DFT results

formula	symmetry	case	expt.	method	remark	result
monoclinic Ga4TeSeS2	Pm, No. 6	-	-	rSCAN	-	hole mass (harmonic mean over directions) 0.695 m_e
hexagonal ordered In0.5Ga0.5S	P63mc, No. 186	-	-	PBE+D3(BJ)	doubtful	mean electronic relative permittivity 6.829
hexagonal WReSe4	P-6m2, No. 187	pressure: 6 GPa	-	r2SCAN+rVV10	-	lattice constant a 3.242 Å; lattice constant c 12.34 Å; density 10.14 g/cm³; mean distance to the nearest neighbour 2.508 Å; mean distance from the Se site to its 3 nearest neighbours 2.508 Å
rhombohedral ordered HgSe0.5Te0.5	R3m, No. 160	-	-	r2SCAN+rVV10	-	volume 31.8 Å³ per atom
VReS4	-	sheet	-	GGA-PBE	-	ionization energy 5.63 eV
WC-type niobium(III) nitride	-	uniaxial strain ∥ [0001]: -1%	unstrained NbN (P-6m2): volume 10.44 Å³/atom (diffraction)	PET-MAD-S 1.6 (machine-learned potential)	-	volume 10.9 Å³ per atom
monoclinic Ti2IrPdSi4	Pm, No. 6	uniaxial strain ∥ [010]: +0.75%	-	GGA-PBE	-	volume 14.7 Å³ per atom
La2ScTi	Pmm2	-	-	GGA-PBEsol	-	density of states within about 0.2 eV of the Fermi level 1.942 states/eV per atom; mean Fermi velocity 1.714 10⁵ m/s
tetragonal dizirconium silicide	I4/mcm, No. 140	keeping the Zr2Ga lattice	-	GGA-PBEsol	-	density of states within about 0.2 eV of the Fermi level 0.608 states/eV per atom
rock-salt indium mononitride	-	input structure: Pmmn, No. 59	-	PET-OMAD-S (machine-learned potential)	-	energy relative to the zinc blende structure 154.9 meV/atom
Cu2O	Pn-3m	+1.5% uniaxial strain along [111]	unstrained Cu2O (cuprite, Pn-3m): highest zone-centre phonon 605 cm⁻¹ (single crystal, infrared reflectance with Kramers-Kronig transformation)	MACE-MPA-0+D3(BJ) (machine-learned potential)	without LO-TO splitting	highest zone-center phonon 636 cm⁻¹
diamond cubic Si	Fd-3m	-	volume 20.02 Å³/atom (298 K, diffraction)	GGA-PBE	-	volume 20.5 Å³ per atom
3R-MoSe2	R3m	-1% biaxial strain in the (0001) plane	-	LDA	-	lowest optical phonon at the zone centre (negative if imaginary) 173.3 cm⁻¹
trigonal In2Ga2Se3Te	P3m1, No. 156	-	-	PBE+D3(BJ)	-	volume 28.1 Å³ per atom
hexagonal Ti2CO	P-6m2, No. 187	-	-	GGA-PBE	-	density of states within about 0.2 eV of the Fermi level 0.434 states/eV per atom; mean Fermi velocity 2.643 10⁵ m/s
orthorhombic Ba2ScNbO6	Pmm2, No. 25	(010)-plane biaxial strain: +1.2%	-	r²SCAN	-	volume 14.4 Å³ per atom